According to PET-OMat-S (machine-learned potential), NbRu4Y3 (space group P4/mmm) has a G_Hill of 55.56 GPa, a Hill Young's modulus E_H of 146.0 GPa, a C11 of 256.3 GPa, a C12 of 76.10 GPa, a C13 of 72.49 GPa and a C33 of 222.7 GPa.

At the MS0 level, CN2Nb3 (space group I4/mmm) shows an electronic density of states near the Fermi level (within about 0.2 eV) of 0.432 states/eV per atom.

According to GLLB-SC, Sc2InGaN4 (space group Amm2) (-3.6% uniaxial strain along [100], other dimensions held) has a calculated min. direct gap of 3.205 eV.

At the HSE06 hybrid DFT level, HfO2 (hafnium oxide) (space group Pca21) (biaxially strained by -1% in the (001) plane) shows a calculated min. direct gap of 6.218 eV. Measurements on unstrained HfO2 (monoclinic, P21/c) find a smallest direct gap of 5.61 eV (powder, 300 K, diffuse reflectance).

According to DFT-LDA, Al4AuRh3 (space group P4/mmm) (remark: doubtful: it includes the strain energy of another functional's geometry) has an E_form of -0.90 eV/atom.

According to AM05, Al6MoNb (space group C2/m) has an E_form of -0.35 eV/atom.

At the MACE-MPA-0 (machine-learned potential) level, AlCuNi2 (space group P4/mmm) shows a minimum optical phonon frequency ω_min at the Γ point (imaginary modes negative) of 153.7 cm⁻¹.

At the DFT (PBEsol) level, ordered Hf0.5Ti0.5Fe5 (space group C2/m) (remark: doubtful: it relaxed to a cell whose proportions differ from the given one's by over 8%) shows a cell volume per atom of 11.9 Å³/atom.

According to HSE06 hybrid DFT, Al2In4NP5 (space group Pm) has an E_form of -0.32 eV/atom.

At the WC level, ZrNi2Si2 (space group I4/mmm) (at 2.5 GPa) shows a cell volume per atom of 13.4 Å³/atom. Measurements on ZrNi2Si2 (I4/mmm) at ambient pressure find a volume of 13.61 Å³/atom (diffraction).

According to r2SCAN meta-GGA, Mn7S3Te4 (space group Imm2) (remark: not the ground state) has a largest local magnetic moment (spin contribution) of 4.604 Bohr magnetons.

According to DFT (PBEsol), InSnBi (space group F-43m) has an electronic density of states near the Fermi level (within about 0.2 eV) of 0.671 states/eV per atom and an average Fermi velocity of 8.765 10⁵ m/s.

According to GAM, AlCa2O6Ta (space group Fm-3m) (remark: without LO-TO splitting) has a highest-frequency Γ mode without LO–TO splitting of 870 cm⁻¹.

At the r²SCAN+D3(BJ) level, Mg2PN3 (space group Cmc21) (+1% uniaxial strain along [001], other dimensions held) shows a calculated energy gap of 4.34 eV. As measured, unstrained Mg2PN3 (Cmc21) has a band gap of 5.3 eV (powder, N K-edge X-ray emission and absorption spectroscopy).

At the DFT (PBEsol) level, Cu3CdZn2S6 (space group P3m1) shows a minimum optical phonon frequency ω_min at the Γ point (imaginary modes negative) of 30.88 cm⁻¹.

According to vdW-DF-cx, Pd5Sr (space group P6/mmm) has an E_form of -0.34 eV/atom.

At the HSE06 hybrid DFT level, Be5Ti (space group P6/mmm) shows an electronic density of states near the Fermi level (within about 0.2 eV) of 0.231 states/eV per atom, a G_Hill of 139.1 GPa, a Hill Young's modulus E_H of 309.6 GPa, a C11 of 290.4 GPa, a C12 of 71.82 GPa and a C13 of 41.61 GPa.

According to DFT-LDA, Hf4Au4InGa3 (space group P-43m) (remark: doubtful: it includes the strain energy of another functional's geometry) has a formation energy referenced to the F-43m phases of HfAuIn and HfAuGa of 7.926 meV atom⁻¹.

At the GAM level, CdHg3Se2Te2 (space group Cmm2) shows an E_form of -0.15 eV/atom.

At the B3LYP level, Al3In2P3Sb2 (space group R3m) shows a calculated min. direct gap of 0.833 eV.

At the DFT (PBEsol) level, NbW (space group P21/m) shows a cell volume per atom of 16.4 Å³/atom.

According to DFT (PBEsol), Al2Ir2NiZnZr3 (space group Amm2) has a ρ(300 K) of 48.6 μΩ·cm.

At the r2SCAN meta-GGA level, CoFeNi2 (space group P4/mmm) (+2% (001) biaxial strain, out-of-plane dimension fixed) shows a magnetic moment per atom of 1.52 μB/atom.

At the r2SCAN meta-GGA level, CsSbCl6 (space group R-3) (+1.2% biaxial strain in the (0001) plane) shows a calculated energy gap of 2.44 eV.

At the r2SCAN meta-GGA level, Lu2MgO6Sn (space group R-3) (remark: without LO-TO splitting) shows a highest-frequency Γ mode without LO–TO splitting of 668 cm⁻¹.

At the r2SCAN meta-GGA level, CaInSiH (space group P3m1) (remark: without LO-TO splitting) shows a highest-frequency Γ mode without LO–TO splitting of 1152 cm⁻¹.

According to TASK, Na2TiF6 (sodium hexafluorotitanate) (space group P-62m) (with the lattice vectors of Na2ZrF6) has a calculated min. direct gap of 4.651 eV.

According to HSE06 hybrid DFT, ThNF (space group R-3m) (+0.75% biaxial strain in the (0001) plane) has a calculated energy gap of 3.28 eV. As measured, unstrained ThNF (R-3m) has a band gap of 3.0 eV (approximate experimental value).

According to r2SCAN meta-GGA, CuOSc3 (space group Pm-3m) has an electronic density of states near the Fermi level (within about 0.2 eV) of 0.968 states/eV per atom, a free-carrier plasma energy averaged over all directions of 1.901 eV and a (ρλ)_avg over directions of 27.77 10⁻¹⁶ Ω m².

According to evGW0@r²SCAN, SiO2 (silica) (space group C2) (biaxially strained by -0.8% in the (010) plane) has a calculated energy gap of 9.22 eV. In experiments on unstrained SiO2 (amorphous, fused silica), the band gap is 9.0 eV (298 K).

According to DFT (PBEsol), Ga6N8SiZn (space group P-42m) has a cell volume per atom of 11.1 Å³/atom.

According to r2SCAN meta-GGA, Pd6HfSn (space group Fm-3m) has a longitudinal sound speed in the polycrystalline material of 4.859 km/s, a speed of sound (shear waves, polycrystal) of 2.527 km/s and an elastic Debye temperature θ_D of 335.0 K.